Calculated properties

At the r2SCAN level, AlTh3C3 (space group P4/mmm, #123) shows a magnetization M of 0.0 μB per atom.
According to GW (G₀W₀@HSE06), Al3Sr3N5 (space group P-1, #2) has a calculated E_gap of 4.0 eV.
At the derived from r2SCAN and from the RPA on formation and cohesion (on r2SCAN's orbitals) level, Mg2BaS3 (space group Cmcm, #63) shows a volumetric heat of formation (RPA, exothermic positive) of 10.79 kJ/cm³.
At the HSE06 level, Pb3V2O8 (space group R-3m) shows a calculated lowest direct bandgap of 4.34 eV.
According to G0W0 with the Bethe-Salpeter equation (from r2SCAN), Ga2BaSiS6 (space group P1, #1) (remark: estimated for the indirect exciton, with the direct one at 4.35 eV) has a calculated optical bandgap at the G0W0/BSE level of 4.22 eV. Experiment gives Ga2BaSiS6 (alloy, R3) a band gap of 3.75 eV.
At the PBEsol+DMFT at 600 K with a fixed double counting, paramagnetic level, Hf2Ti2C3 (space group C2/m) shows a PM-state E_gap (DMFT) of 0.0 eV, a DFT+DMFT mass enhancement factor of 1.10, a DMFT Sommerfeld coefficient Cel/T per formula unit of 6.7 mJ/(mol K²), a largest single-axis instantaneous local moment from dynamical mean-field theory of 1.52 μB and a maximum persistent local magnetic moment along one axis in the paramagnetic state (DMFT) of 0.10 μB.
At the r2SCAN level, CdMgSi2P4 (space group I-4, #82) shows a mass per unit volume of 3.13 g cm⁻³, a decomposition energy ΔEd (compound minus competing phases) of -2 meV per atom and a cohesive energy of the solid of 3.62 eV per atom.
At the r2SCAN level, a (101)-oriented L10 iron palladium surface shows a work function φ of 4.6 eV.